DFT results

Within DFT (PBEsol), U2Mn (P6/mmm) is found to have a mean density of states in a window of roughly ±0.2 eV centred on EF of 1.674 states/eV per atom, an average Fermi velocity of 2.037 10⁵ m/s, a degree of spin polarisation around EF of 10.50 %, a Hill shear modulus of 117.1 GPa, an aggregate Young's modulus Y (VRH) of 290.2 GPa and a C11 of 358.6 GPa. Ni5Al3 (P3m1) was studied in DFT (PBEsol), where its K0 equals 158 GPa. Within DFT (PBEsol), Ta2Ru5Co (P4/mmm) is found to have an E_f of -0.18 eV per atom. Within SevenNet-0 (machine-learned potential), SrLaBiZrO6 (R3) is found to have an E_f of -2.78 eV per atom. Within SevenNet-l3i5 (machine-learned potential), CuSnF6 (I4/m) is found to have a volume of 15.7 A^3/atom. In the lab, CuSnF6 (R-3) shows a volume of 13.12 Å³/atom (diffraction). ZrRuFeAl (F-43m) was studied in DFT (PBEsol), where its mean density of states in a window of roughly ±0.2 eV centred on EF equals 0.977 states/eV per atom, its average Fermi velocity equals 2.570 10⁵ m/s, its degree of spin polarisation around EF equals -54.17 %, its Hill shear modulus equals 88.00 GPa, its aggregate Young's modulus Y (VRH) equals 228.0 GPa and its C11 equals 300.4 GPa. PdAgZnCd (F-43m) was studied in r2SCAN meta-GGA, where its mass density equals 9.995 g/cm^3, its mean nearest-neighbour distance equals 2.766 angstrom, its unit-cell edge length a equals 6.387 angstrom and its average distance from the Cd site to its 8 nearest neighbors equals 2.766 angstrom. Within r2SCAN meta-GGA, CsNa2AsSe4 (I-42m) (same cell size and shape as CsNa2SbSe4) is found to have a C33 of 20.85 GPa, a C44 of 6.85 GPa, a Poisson's ratio (Voigt–Reuss–Hill average) of 0.276, a vL (polycrystal) of 2.754 km/s, a polycrystalline transverse sound velocity of 1.531 km/s and a ΘD (elastic) of 156.8 K.